We ran PET-MAD-S 1.6 (machine-learned potential) on Al1 Ga2 In3 P2 Sb4 (No. 5) and found that its V/N is 28.7 Å³ per atom.

When a (100) film of TiO2 (about 9 Å thick) is calculated with r2SCAN+rVV10, the valence band maximum below the vacuum level is 8.09 eV.

We ran GGA-PBE on C5 Ta2 Zr3(100) surface (No. 166) (thickness t = 5.6 Å) and found that its mean distance to the closest neighbouring atom is 2.083 Å, its slab thickness between the outermost nuclei is 4.762 Å and its minimum nearest-neighbour distance is 1.990 Å.

When the (100) surface of La2BiO2 (I4/mmm) (4.1 Å film) is calculated with RPBE+D3 (remark: doubtful: it includes the strain energy of another functional's geometry), the surface energy per unit area is 0.83 J m-2.

When Ge1 Pb2(100) surface (No. 119) (thickness t = 9.3 Å) is calculated with GGA-PBE (remark: doubtful), the DOS near EF (about ±0.2 eV) is 0.477 states/eV per atom.

We ran PET-OMat-S (machine-learned potential) on SiGe (Imm2) and found that its formation enthalpy is 0.02 eV atom⁻¹.

When Al2 As1 Bi1(11-20) surface (No. 156) (thickness t = 4.2 Å) is calculated with MACE-MPA-0 (machine-learned potential), the surface energy per unit area is 0.36 J m-2.

We ran GGA-PBEsol on In8AlGaAs10 (Pm) and found that its formation enthalpy is -0.21 eV atom⁻¹.

We ran rev-vdW-DF2 on a Nb dopant on a W site (NbW) in Ta1 Te4 W1 (No. 187) (1 out of 4) and found that its energy of substitution is -1.40 eV.

We ran GGA-PBE on Ca1 Si2 Zn2 (No. 44) and found that its V/N is 18.5 Å³ per atom.

We ran r2SCAN+D3(BJ) on a neutral In vacancy (VIn) (site 2 of 7) in As5 In7 P2 (No. 160) (42-atom simulation cell, with respect to the elemental phases) (remark: doubtful: it includes the strain energy of another functional's geometry) and found that its formation energy E_f is 4.17 eV.

We ran GGA-PBE on ordered CeAlGe0.5Si0.5(010) surface (No. 44) (thickness t = 4.2 Å) and found that its net magnetic moment μ is 0.36 μB/atom.

When wurtzite zinc selenide(10-10) surface (thickness t = 6.9 Å) is calculated with HSE06@PBE, the calculated electronic band gap is 2.86 eV. As measured, bulk ZnSe (wurtzite, P63mc) has a band gap of 2.8 eV (0 K, direct).

We ran r2SCAN meta-GGA on the (11-20) surface of Ge5C (P3m1) (3.8 Å film) and found that its surface energy per unit area is 0.58 J m-2.

When a neutral Ag vacancy (VAg) (site 2 of 3) in Ag5 Cu1 Sn2 (No. 25) (cell size N_atoms = 32) is calculated with GGA-PBE, the mean radial displacement of the defect's first coordination shell (positive outward) is -0.050 Å and the largest displacement of a host atom is 0.146 Å.

We ran RPBE on ordered BaZr0.5Ti0.5O3 (No. 38) and found that its calculated widest gap in the density of states around EF is 2.802 eV and its calculated E_gap (HOMO-LUMO) is 2.802 eV. Experimentally, BaZr0.5Ti0.5O3 (alloy, Pm-3m) has a band gap of 3.3 eV (diffuse reflectance).

We ran GGA-PBEsol on an Al dopant on a Si site (AlSi) (next to 6 Co and 3 Pd) in Co1 Pd1 Si1 (No. 189) (1 out of 9) and found that its a-axis length is 5.922 Å, its lattice constant c is 3.653 Å, its ⟨dNN⟩ (dopant site, 9-fold coordination) is 2.411 Å and its volume change per atom is 0.786 %.

When ordered Hf0.5Ti0.5O2 (No. 13) is calculated with GGA-PBE, the calculated electronic band gap is 2.82 eV. In experiments on Hf0.5Ti0.5O2 (orthorhombic, Pbcn), the optical gap is 3.42 eV (film, annealed, indirect allowed transition, XPS Hf:Ti 0.38:0.62, optical absorption).

We ran GGA-PBE on Bi2 Mg1 Ti1 Zr2(100) surface (No. 71) (thickness t = 8.3 Å) and found that its surface energy per unit area is 0.89 J m-2.

When KRbH2 (P4/mmm) is calculated with GGA-PBE, the V/N is 25.7 Å³ per atom.

When a 2D form of Ga1 In2 S1 Se2 (No. 8) (1 layer thick) is calculated with PBE+D3(BJ), the formation enthalpy is -0.48 eV atom⁻¹.

When a neutral Se vacancy (VSe) (site 2 of 2) in ordered SnS1.5Se0.5 (No. 8) (24-atom simulation cell, with respect to the elemental phases) is calculated with DFT-LDA (remark: doubtful: it includes the strain energy of another functional's geometry), the formation energy E_f is 1.46 eV.

When a 2D form of ordered W0.5Mo0.5S0.5Se1.5 (No. 8) (2L) is calculated with r2SCAN+rVV10 (remark: doubtful), the me* is 0.57 m_e.

We ran GGA-PBEsol on Ag1 Na1 O3 Ti1 (No. 15) and found that its formation enthalpy is -1.93 eV atom⁻¹.

When a Zn dopant on a Ni site (ZnNi) (10-fold site) in Ge2 Ni3 Pt1 Si2 (No. 38) (1 out of 12) is calculated with r2SCAN meta-GGA (remark: doubtful: it includes the strain energy of another functional's geometry), the energy of substitution is 1.83 eV.

When a neutral N vacancy (site 6 of 6) in In5GaN6 (P3m1) (36-atom cell, from the pure elements) is calculated with vdW-DF-C09 (remark: doubtful: it includes the strain energy of another functional's geometry), the formation energy E_f is 2.06 eV.

When a (10-10) film of Nb2C (about 11 Å thick) is calculated with GGA-PBE, the DOS near EF (about ±0.2 eV) is 0.694 states/eV per atom.

We ran SCAN on B4 N3 P1 (No. 215) and found that its formation enthalpy is -0.67 eV atom⁻¹.

When Pb1 Se1 Sn1 Te1(11-20) surface (No. 160) (thickness t = 4.4 Å) is calculated with HSE06@PBE, the CBM depth below vacuum is 3.34 eV.

When Fe2 Pd1 Pt1(110) surface (No. 47) (thickness t = 6.5 Å) is calculated with GGA-PBEsol, the net magnetic moment μ is 1.72 μB/atom.

We ran MACE-MPA-0 (machine-learned potential) on a neutral As vacancy (next to 3 Ga and 1 In) in InGa3As2Sb2 (Pm) (32-atom cell, from the pure elements) and found that its formation energy E_f is 1.38 eV.

We ran GGA-PBE on As4 Ta5 (No. 87) and found that its DOS near EF (about ±0.4 eV) is 0.354 states/eV per atom.